DFT results

Q: What does PET-OMat-S (machine-learned potential) give for Be2CdS2Se (No. 36) (remark: without LO-TO splitting)?
A: The highest zone-center phonon frequency is 543 cm⁻¹.

Task: estimate the SevenNet-0 (machine-learned potential) result for Zr4TiHfN6 (No. 156) (remark: without LO-TO splitting).
Answer: highest zone-center phonon frequency 538 cm⁻¹

Task: estimate the PET-OMat-S (machine-learned potential) result for wolframite-type nickel(II) molybdate (-2.4% axial strain in the [100] direction) (remark: not the ground state; without LO-TO splitting).
Answer: highest zone-center phonon frequency 813 cm⁻¹
In the lab, unstrained NiMoO4 (P2/c) shows a highest zone-centre phonon of 852 cm⁻¹ (polycrystal, 295 K, Raman spectroscopy).

Task: estimate the PBEsol result for V2Mn (No. 139) (under biaxial strain of -0.5% in the (110) plane) (remark: without LO-TO splitting).
Answer: highest zone-center phonon frequency 365 cm⁻¹